Simulation summary

[SevenNet-0 (machine-learned potential)] ordered Mg0.25Zn0.75Se in No. 221: bulk modulus K = 68 GPa
[PBE] Tl3AsSe2S in No. 8, +1.6% uniaxial strain parallel to [001]: atomic volume = 31.3 Å3/atom
[PBEsol] In2NP in No. 156: ρ_calc = 5.662 g cm⁻³, mean nearest-neighbour distance = 2.266 Å, a = 3.819 Å, lattice constant c = 6.378 Å, average distance from the In site to the atoms in its nearest-neighbour shell = 2.250 Å
[MACE-MPA-0+D3(BJ) (machine-learned potential)] wurtzite GaAs in P63mc: atomic volume = 22.9 Å3/atom [experimental value: GaAs (F-43m): volume = 22.59 Å³/atom (diffraction)]
[PBEsol] TaWAs2 in No. 25, -3.6% biaxial strain parallel to (100), zero out-of-plane strain: lowest zone-center optical phonon frequency (negative if imaginary) = 74.42 cm-1
[GFN1-xTB (tight binding)] In3AlP4 in R3m, -2% biaxial strain in the (0001) plane: atomic volume = 24.5 Å3/atom
[MACE-MPA-0 (machine-learned potential)] CuZn4O5 in R3m: elastic constant C44 = 26.09 GPa, Voigt-Reuss-Hill Poisson ratio ν_VRH = 0.379, polycrystalline longitudinal sound velocity = 5.580 km s⁻¹, isotropic aggregate V_S = 2.461 km s⁻¹, θ_D^el = 358.1 K
[GFN1-xTB (tight binding)] WMoS3Se in No. 8 (remark: doubtful: it relaxed to a cell whose proportions differ from the given one's by over 8%): m_h* (harmonic average over directions) = 0.877 m_e
[GW (G0W0@PBEsol)] Mo4S5Se3 in Pm, Pm order with 50% unlike pairs: calculated electronic band gap = 1.05 eV
[rSCAN] TiCo in No. 166 (remark: doubtful: it includes the strain energy of another functional's geometry): ΔE relative to P-6m2 = -82.95 meV per atom
[LDA] CoNiCu2 in No. 156: magnetic moment per atom = 0.42 μ_B/atom
[PBE] MnS2 in No. 58, (001) in-plane biaxial strain of +4.5%: a = 4.891 Å, unit-cell edge length b = 5.813 Å, lattice constant c = 3.217 Å, ρ_calc = 4.322 g cm⁻³, mean nearest-neighbour distance = 2.301 Å, minimum distance from S to its nearest neighbors = 2.301 Å [experimental value: unstrained MnS2 (cubic, Pa-3): density = 3.462 g/cm³]
[PBE] Ga2AlPAs2 in No. 156, (0001) in-plane biaxial strain of +0.5%: atomic volume = 22.9 Å3/atom
[PBE] KCr3O8 in C2/m, +1% uniaxial strain along [001]: calculated electronic band gap = 0.55 eV
[PBEsol] ordered Hf0.5Zr0.5C in No. 123, -3.6% strain along [001], no Poisson relaxation: DOS near E_F (about ±0.2 eV) = 0.135 states/eV per atom, strain energy E_s = 29.80 meV per atom, stress along the uniaxial loading direction (positive for tension) = -22.61 GPa
[PBEsol] ScTaH2 in No. 47, (001) in-plane biaxial strain of +0.75%: DOS near E_F (about ±0.2 eV) = 0.393 states/eV per atom, Fermi-surface average of v_F = 3.485 10⁵ m/s, strain energy E_s = 0.842 meV per atom, ⟨σ_∥⟩ (tension positive) = 1.576 GPa
[HSE06] MnSbS3 in R-3, -2.4% biaxial strain in the (0001) plane: magnetic moment per atom = 0.00 μ_B/atom
[HSE06@PBE] chalcopyrite AgAlSe2, under 3 GPa pressure: calculated electronic band gap = 2.27 eV [experimental value: AgAlSe2 (I-42d) at ambient pressure: band gap = 2.55 eV]
[LAK] NaSrNbBiO6 in No. 216: DOS near E_F (about ±0.2 eV) = 0.159 states/eV per atom
[GW (G0W0@PBE)] h-BN, +3.6% uniaxial strain parallel to [1-100]: calculated minimum direct band gap = 4.912 eV [experimental value: BN (hexagonal (layered), P63/mmc): smallest direct gap = 6.42 eV (film, 300 K, photocurrent excitation spectroscopy)]
[PBE] SrAuAs in No. 194, (10-10) in-plane biaxial strain of -3%: atomic volume = 24.4 Å3/atom
[PBE+D3(BJ)] MoSTe in No. 160, (0001) in-plane biaxial strain of -1.5%: strain perpendicular to the (0001) plane = 0.972 %
[GFN1-xTB (tight binding)] PbSi3C2Ge2 in P3m1, on the lattice of SnSi3C2Ge2: DOS near E_F (about ±0.2 eV) = 0.231 states/eV per atom
[PBE] CoIrAl2 in No. 123: ρ_calc = 9.963 g cm⁻³, mean nearest-neighbour distance = 2.522 Å, a = 2.950 Å, lattice constant c = 5.843 Å, avg. NN distance at the Ir site (14 neighbors) = 2.745 Å
[PBE] BaFe2Al9 in P6/mmm, -1.5% biaxial strain in the (0001) plane, other dimensions held: strain energy E_s = 5.127 meV per atom, ⟨σ_∥⟩ (tension positive) = -3.115 GPa
[LDA] Pb3SnO4 in P4mm: atomic volume = 18.8 Å3/atom
[PET-MAD-S 1.6 (machine-learned potential)] ThGa in No. 62: atomic volume = 24.8 Å3/atom [experimental value: volume = 25.58 Å³/atom (diffraction)]
[PBE+D3] ZnO, sheet, +3% biaxial strain in its plane: calculated minimum direct band gap = 3.039 eV
[PBE] wurtzite BeS in No. 186: bulk modulus K = 93 GPa [experimental value: BeS (F-43m): bulk modulus = 105 GPa]
[r2SCAN] ThSbTe in No. 129, (001) in-plane biaxial strain of +0.5%: strain perpendicular to the (001) plane = -0.413 %
[LDA] AlNbP2I2 in P2/m (remark: doubtful: it includes the strain energy of another functional's geometry): formation energy per atom = -0.38 eV per atom
[Stillinger-Weber (force field)] HgZn4Te5 in I-4 (remark: without LO-TO splitting): ω_max(Γ) = 274 cm-1